DFT results

SnSi [P63mc] by PBEsol (remark: doubtful: the gap is so narrow that the bands may be crossed or inverted) => calculated band gap 0.13 eV
MoSi2-type Au2Al (110) surface [I4/mmm, no. 139], 4.7 Å thick film by PBE => calculated band gap 0.00 eV; vs experimental value: bulk Au2Al (phase not stated): band gap = 0 eV (metallic, no gap)
Sn2SSe [P21/m, no. 11] by LDA => calculated band gap 0.48 eV
InAlS3 [P63/mmc], (10-10) surface, 6.8 Å film by HSE06@PBE => calculated band gap 2.06 eV
MgZnO2 [R-3m] by LDA => calculated band gap 2.43 eV; vs experimental value: MgZnO2 (alloy, P63mc): band gap = 4.5 eV (film)
GeBi2Te4 [R-3m, no. 166] by PBE+rVV10L => calculated band gap 0.49 eV; vs experimental value: band gap = 0.18 eV
Si (silicon), (110) slab, 5.8 Å slab, dangling bonds saturated with H by LDA => calculated band gap 1.41 eV; vs experimental value: bulk Si (Fd-3m): band gap = 1.09 eV (pure)
MoTe2 (molybdenum ditelluride), freestanding sheet by HSE06 (remark: doubtful: the step to a band edge, which was taken from another method's bands, may not hold here) => calculated band gap 1.74 eV